First-principles data

PbZn4S4Se (R3m) | GGA-PBEsol | density: 5.052 g/cc | nearest-neighbor distance averaged over all atoms: 2.387 Å | length of lattice vector a: 3.880 Å | lattice constant c: 51.13 Å | ⟨d_NN⟩ (Pb site, 4-fold coordination): 2.801 Å
Bi₂NiO₆Pb (R3, no. 146) | GGA-PBEsol | density: 9.514 g/cc | nearest-neighbor distance averaged over all atoms: 2.115 Å | length of lattice vector a: 5.768 Å | lattice constant c: 14.17 Å | ⟨d_NN⟩ (Pb site, 6-fold coordination): 2.214 Å
GaIr₄Zr (F4̄3m, no. 216) | LDA | density: 16.33 g/cc | nearest-neighbor distance averaged over all atoms: 2.696 Å | length of lattice vector a: 7.232 Å | ⟨d_NN⟩ (Ga site, 16-fold coordination): 3.031 Å
HfO₆SnSr₂ (P4/mmm, no. 123) | GGA-PBE | density: 6.725 g/cc | nearest-neighbor distance averaged over all atoms: 2.226 Å | length of lattice vector a: 4.135 Å | lattice constant c: 8.211 Å | ⟨d_NN⟩ (Sn site, 4-fold coordination): 2.056 Å
GaIn₂LuO₆ (R3, no. 146) | GGA-PBE (remark: doubtful) | density: 7.543 g/cc | lattice constant c: 14.53 Å | ⟨d_NN⟩ (Lu site, 6-fold coordination): 2.252 Å
AlLa₂NiO₆ (P4/mmm, no. 123) | GGA-PBE | density: 6.824 g/cc | nearest-neighbor distance averaged over all atoms: 2.062 Å | length of lattice vector a: 3.836 Å | lattice constant c: 7.596 Å | ⟨d_NN⟩ (Ni site, 6-fold coordination): 1.912 Å
GeSn₃V₄ (P2/m, no. 10) | r²SCAN (remark: doubtful) | density: 6.590 g/cc | nearest-neighbor distance averaged over all atoms: 2.584 Å | length of lattice vector a: 5.307 Å | unit-cell parameter b: 4.336 Å | lattice constant c: 7.168 Å | β (conventional cell): 104.9 °
EuSe (Fm3̄m, no. 225) | GGA-PBEsol | density: 7.241 g/cc | nearest-neighbor distance averaged over all atoms: 2.981 Å | length of lattice vector a: 5.961 Å | ⟨d_NN⟩ (Se site, 6-fold coordination): 2.981 Å; vs measured: density = 6.45 g/cm³ (halite), a = 6.17 Å (rock-salt)
tetragonal O₃SrTi | GGA-PBE | density: 5.003 g/cc | nearest-neighbor distance averaged over all atoms: 2.111 Å | length of lattice vector a: 5.555 Å | lattice constant c: 7.893 Å | ⟨d_NN⟩ (Ti site, 6-fold coordination): 1.972 Å; vs measured: a = 5.51, c = 7.798 Å (tetragonal, below 105 K); O3SrTi (isometric, Pm-3m): density = 5.13 g/cm³ (single crystal)
CdScGaC2 (P-4m2) | GGA-PBEsol | density: 5.373 g/cc | nearest-neighbor distance averaged over all atoms: 2.317 Å | length of lattice vector a: 3.872 Å | lattice constant c: 5.177 Å | ⟨d_NN⟩ (Cd site, 4-fold coordination): 2.309 Å
Cu₂MoO₆Re (R3̄, no. 148) | GGA-PBE | density: 7.806 g/cc | nearest-neighbor distance averaged over all atoms: 1.972 Å | length of lattice vector a: 5.137 Å | lattice constant c: 14.11 Å | ⟨d_NN⟩ (Cu site, 3-fold coordination): 1.986 Å
Cd₃MgS₂Se₂ (Amm2, no. 38) | GGA-PBEsol | density: 4.676 g/cc | nearest-neighbor distance averaged over all atoms: 2.525 Å | length of lattice vector a: 4.195 Å | unit-cell parameter b: 8.367 Å | lattice constant c: 11.81 Å | ⟨d_NN⟩ (Cd site, 4-fold coordination): 2.579 Å
Ag₂Ni (I4/mmm, no. 139) | GGA-PBEsol | density: 10.50 g/cc | nearest-neighbor distance averaged over all atoms: 2.642 Å | length of lattice vector a: 2.770 Å | lattice constant c: 11.31 Å | ⟨d_NN⟩ (Ag site, 12-fold coordination): 2.764 Å
cubic AlSb | r²SCAN | density: 4.178 g/cc | nearest-neighbor distance averaged over all atoms: 2.678 Å | length of lattice vector a: 6.184 Å | ⟨d_NN⟩ (Al site, 4-fold coordination): 2.678 Å; vs measured: density = 4.3 g/cm³, a = 6.135 Å (zinc blende)
perovskite NaO₃Sb | GGA-PBEsol | density: 5.577 g/cc | nearest-neighbor distance averaged over all atoms: 2.052 Å | length of lattice vector a: 5.487 Å | unit-cell parameter b: 7.719 Å | lattice constant c: 5.420 Å | ⟨d_NN⟩ (Sb site, 6-fold coordination): 1.996 Å; vs measured: a = 5.438, b = 7.662, c = 5.382 Å (diffraction, on the paper's own axes); NaO3Sb (R-3): density = 4.8 g/cm³ (powder, commercial grade, about 95% pure)
Si (Pm3̄m, no. 221) | GGA-PBEsol | density: 2.928 g/cc | nearest-neighbor distance averaged over all atoms: 2.516 Å | length of lattice vector a: 2.516 Å | ⟨d_NN⟩ (Si site, 3-fold coordination): 2.516 Å; vs measured: Si (Fd-3m): density = 2.33 g/cm³ (bulk)
Co₉TaTiW (P4mm, no. 99) | GGA-PBEsol | density: 11.64 g/cc | nearest-neighbor distance averaged over all atoms: 2.488 Å | length of lattice vector a: 3.555 Å | lattice constant c: 10.65 Å | ⟨d_NN⟩ (W site, 12-fold coordination): 2.498 Å
WMo (Cmmm) | GGA-PBEsol | density: 14.97 g/cc | nearest-neighbor distance averaged over all atoms: 2.716 Å | length of lattice vector a: 3.144 Å | unit-cell parameter b: 4.456 Å | lattice constant c: 4.430 Å | minimum W–neighbor distance d_min: 2.716 Å
Ge₂SbSe₅V (P3m1, no. 156) | rVV10 | density: 5.458 g/cc | nearest-neighbor distance averaged over all atoms: 2.730 Å | length of lattice vector a: 3.973 Å | lattice constant c: 15.86 Å | mean radius of the first coordination shell around the selenium site: 2.790 Å
BaCaSn2O6 (P4/mmm) | GGA-PBE | density: 6.057 g/cc | nearest-neighbor distance averaged over all atoms: 2.217 Å | length of lattice vector a: 4.123 Å | lattice constant c: 8.238 Å | ⟨d_NN⟩ (Ca site, 12-fold coordination): 2.872 Å
InLi₃ (Fm3̄m, no. 225) | GGA-PBEsol | density: 3.176 g/cc | nearest-neighbor distance averaged over all atoms: 2.845 Å | length of lattice vector a: 6.571 Å | ⟨d_NN⟩ (In site, 8-fold coordination): 2.845 Å
AlO₉Ti₂Y₃ (P3̄m1, no. 164) | GGA-PBE | density: 5.223 g/cc | nearest-neighbor distance averaged over all atoms: 2.025 Å | length of lattice vector a: 5.384 Å | lattice constant c: 6.755 Å | ⟨d_NN⟩ (Y site, 12-fold coordination): 2.716 Å
BaCaAsI (Pmm2) | GGA-PBEsol | density: 3.408 g/cc | nearest-neighbor distance averaged over all atoms: 2.955 Å | length of lattice vector a: 4.872 Å | unit-cell parameter b: 5.008 Å | lattice constant c: 7.573 Å | ⟨d_NN⟩ (As site, 4-fold coordination): 2.916 Å
AlGa₃N₆Sc₂ (P3m1, no. 156) | GGA-PBEsol | density: 5.768 g/cc | nearest-neighbor distance averaged over all atoms: 2.124 Å | length of lattice vector a: 3.045 Å | lattice constant c: 14.70 Å | ⟨d_NN⟩ (Al site, 6-fold coordination): 2.090 Å
Ni2MnGa (Fm-3m) | GGA-PBE | density: 8.215 g/cc | nearest-neighbor distance averaged over all atoms: 2.514 Å | length of lattice vector a: 5.806 Å | ⟨d_NN⟩ (Ga site, 8-fold coordination): 2.514 Å; vs measured: density = 8.1 g/cm³ (cubic austenite, single crystal, composition close to stoichiometric), a = 5.86 Å (Cu2MnAl type)
Hg6SSe3Te2 (P3m1) | r²SCAN | density: 7.705 g/cc | nearest-neighbor distance averaged over all atoms: 2.684 Å | length of lattice vector a: 4.438 Å | lattice constant c: 21.84 Å | ⟨d_NN⟩ (Hg site, 4-fold coordination): 2.724 Å
Al₃Cu (Pm3̄m, no. 221) | GGA-PBE | density: 3.939 g/cc | nearest-neighbor distance averaged over all atoms: 2.782 Å | length of lattice vector a: 3.934 Å | minimum Cu–neighbor distance d_min: 2.782 Å
Ba3WS6 (Fm-3m) | GGA-PBE | density: 4.444 g/cc | nearest-neighbor distance averaged over all atoms: 2.701 Å | length of lattice vector a: 10.56 Å | mean radius of the first coordination shell around the sulfur site: 2.374 Å
CaHf₂O₆Pb (P4/mmm, no. 123) | GGA-PBEsol | density: 8.533 g/cc | nearest-neighbor distance averaged over all atoms: 2.208 Å | length of lattice vector a: 5.777 Å | lattice constant c: 4.084 Å | ⟨d_NN⟩ (Hf site, 6-fold coordination): 2.043 Å
MoNbS₂Se₂ (R3m, no. 160) | PBE+D3(BJ) | density: 6.004 g/cc | nearest-neighbor distance averaged over all atoms: 2.475 Å | length of lattice vector a: 3.291 Å | lattice constant c: 36.36 Å | ⟨d_NN⟩ (Nb site, 6-fold coordination): 2.515 Å
cubic I₆Rb₂Te | r²SCAN | density: 4.319 g/cc | nearest-neighbor distance averaged over all atoms: 3.218 Å | length of lattice vector a: 11.77 Å | ⟨d_NN⟩ (Rb site, 12-fold coordination): 4.161 Å
Al₅PtW₂ (P4/mmm, no. 123) | GGA-PBEsol | density: 9.631 g/cc | nearest-neighbor distance averaged over all atoms: 2.714 Å | length of lattice vector a: 3.838 Å | lattice constant c: 8.165 Å | ⟨d_NN⟩ (Pt site, 12-fold coordination): 2.742 Å